Calculated properties

According to LDA, ZnCdMg4O6 (space group P2/m, #10) (P = 8 GPa) (remark: doubtful: the cell isn't fully relaxed) has a mean atomic volume of 9.5 A^3/atom.
At the PBE level, cadmium(II) telluride (space group P63/mmc, #194) shows a mean atomic volume of 29.2 A^3/atom. As measured, CdTe (F-43m) has a volume of 34.01 Å³/atom (diffraction).
According to rev-vdW-DF2, ordered TiSi0.5Ge0.5 (space group Pmmm, #47) ((001) in-plane biaxial strain of -0.5%) has a mean atomic volume of 15.2 A^3/atom.
At the r2SCAN level, aluminum orthophosphate (space group I-4, #82) ((001) in-plane biaxial strain of +1%) shows a mean atomic volume of 15.6 A^3/atom. In experiments on unstrained AlPO4 (I-4), the volume is 12.94 Å³/atom (diffraction).
According to LDA, SnTiSr2O6 (space group I4/m, #87) (P = 2 GPa) has a mean atomic volume of 12.1 A^3/atom.
At the EAM (force field) level, CuAgCo (space group Imm2, #44) (P = 3 GPa) shows a mean atomic volume of 13.4 A^3/atom.
At the PBEsol level, ordered In0.4Ga0.6P0.4As0.6 (space group Cm, #8) shows a mean atomic volume of 23.6 A^3/atom.
At the r2SCAN level, Ti3Zr2HfN6 (space group C2/m, #12) shows a mean atomic volume of 10.8 A^3/atom.